Computed values

Formula, Symmetry, System, Method, Remark, Result, observed
SrLa2Ga3, P4/mmm, -, PBEsol, -, cell volume per atom 26.4 A^3/atom, -
In2GaAl2Sb5, Imm2, -, r2SCAN+SOC, -, calculated minimum direct band gap 0.551 eV, -
NaCeS2, R-3m, -, PBEsol, without LO-TO splitting, highest optical phonon frequency at Γ 248 1/cm, -
HgTe, F-43m, +2% uniaxial strain along [111], r2SCAN, without LO-TO splitting, highest optical phonon frequency at Γ 99 1/cm, "HgTe (zinc blende, F-43m): highest zone-centre phonon 116 cm⁻¹ (film, 1.5 K, resonant Raman scattering)"
CsRbThPbS4, P2/m, -, HSE06, -, lowest optical phonon frequency at Γ (imaginary shown as negative) 39.68 1/cm, -
Sm2ZnAl, Cmmm, -, N12, -, largest atomic spin magnetic moment 5.541 Bohr magnetons, -
BaSe3, P-421m, at 0.5 GPa, r2SCAN, -, lattice parameter along the a axis 7.326 Å; unit-cell edge length c 4.255 Å; theoretical density 5.442 g/cm^3; avg. NN distance rNN 2.625 Å; shortest bond length from Ba to its first coordination sphere 3.362 Å; longest Ba–neighbour distance in the first coordination sphere 4.255 Å, "BaSe3 (BaS3 type, P-421m) at ambient pressure: density 5.52 g/cm³ (X-ray powder diffraction); BaSe3 (P-421m) at ambient pressure: a = 7.28, c = 4.25 Å (diffraction)"
K2Ag2Cd2Se3S, P1, -, r2SCAN, -, cell volume per atom 28.5 A^3/atom, -
AgCuGa2Se4, I-4, P = 4 GPa, PBE0-1/3, -, calculated minimum direct band gap 2.866 eV, -
Ca2ScNbO6, Fm-3m, -, BEEF-vdW, -, electron effective mass m* 0.63 m0, -
K2BaTa2O7, I4/mmm, -, HSE06, doubtful: it includes the strain energy of another functional's geometry, ΔHf -2.84 eV atom⁻¹, -
V3Cu4, P6/mmm, -, r2SCAN+SOC, -, ΔHf 0.24 eV atom⁻¹, -
YGa3Al2, P-3m1, -, r2SCAN-L, -, ΔHf -0.30 eV atom⁻¹, -
Cs2SiP2, Ibam, -, r2SCAN+D4, doubtful: it includes the strain energy of another functional's geometry, ΔHf -0.61 eV atom⁻¹, -
Sr3PbS4, Pm-3m, -, PBEsol, -, ΔHf -1.79 eV atom⁻¹, -
Ir2PtAl4, R-3m, -, LDA, -, mean density of states in a window of roughly ±0.2 eV centred on EF 0.257 states/eV per atom, -